First-principles data

HfSe in Pnma / DFT-r2SCAN / volume 19.8 Å³ per atom
Bi7Ir3O18 in Cm / DFT-r2SCAN / volume 13.9 Å³ per atom
GdNi5 in P6/mmm / DFT-r2SCAN / volume 13.3 Å³ per atom [observed: volume = 13.76 Å³/atom (diffraction)]
TiCoCu in Cmcm / DFT-r2SCAN / volume 12.6 Å³ per atom
LaY2MgO in P4/mmm / DFT-r2SCAN / volume 24.1 Å³ per atom
Nb3InB2 in P63/mmc / DFT-r2SCAN / volume 15.2 Å³ per atom
Gd3CoAl3Si2 in P-62m / DFT-r2SCAN / volume 19.2 Å³ per atom
CaCo2GeSi in I4mm / DFT-r2SCAN / volume 15.3 Å³ per atom
Na4CuPd3O8 in C2/m / DFT-r2SCAN / volume 11.5 Å³ per atom
Na5PuS5 in C2/m / DFT-r2SCAN / volume 24.2 Å³ per atom
Y2Co4Si3P in P4mm / DFT-r2SCAN / volume 14.3 Å³ per atom
RhTe6I3 in R-3c / r²SCAN+rVV10 / volume 34.4 Å³ per atom
Ba2Mo3O10 in C2/m / r²SCAN+U / volume 13.6 Å³ per atom
CaRuSn4 in I4/mcm / DFT-r2SCAN / volume 24.4 Å³ per atom
PbGa2I6 in R3 / r²SCAN+rVV10 / volume 40.4 Å³ per atom
Rb3Bi2ZrTe6 in C2/m / r²SCAN+rVV10 / volume 37.0 Å³ per atom
C34H28S2 in P-1 / r²SCAN+rVV10 / volume 9.6 Å³ per atom
Fr3LaNb2O8 in P-3m1 / DFT-r2SCAN / volume 22.5 Å³ per atom
C15H15FN4O4 in P-1 / r²SCAN+rVV10 / volume 9.1 Å³ per atom
Na2HgSe2 in I4/mmm / r²SCAN+rVV10 / volume 28.7 Å³ per atom
LiMnNp2O8 in Cmmm / r²SCAN+U / volume 12.1 Å³ per atom
ReTe2Cl12 in P-1 / r²SCAN+rVV10 / volume 26.9 Å³ per atom [observed: ReTe2Cl12 (R-3): volume = 28.20 Å³/atom (diffraction)]
BaSm2ZnO5 in Pnma / DFT-r2SCAN / volume 14.6 Å³ per atom [observed: volume = 14.64 Å³/atom (diffraction)]
Ca3Fe4Ga4 in I-43m / DFT-r2SCAN / volume 19.6 Å³ per atom
GdSbO2Br2 in P4mm / r²SCAN+rVV10 / volume 19.6 Å³ per atom
K2Pu3Cl8 in C2/m / r²SCAN+rVV10 / volume 30.4 Å³ per atom
Ti4CuAlN2 in P-6m2 / DFT-r2SCAN / volume 12.7 Å³ per atom
TiNb2Ir in P42/mmc / DFT-r2SCAN / volume 16.6 Å³ per atom
Sc3Au4Zn in P4/mmm / DFT-r2SCAN / volume 18.4 Å³ per atom
CrAs4 in C2/c / DFT-r2SCAN / volume 20.2 Å³ per atom
Sc2RhAg in P4/mmm / DFT-r2SCAN / volume 18.1 Å³ per atom
BaSrCdBiAs in Cmc21 / r²SCAN+rVV10 / volume 33.5 Å³ per atom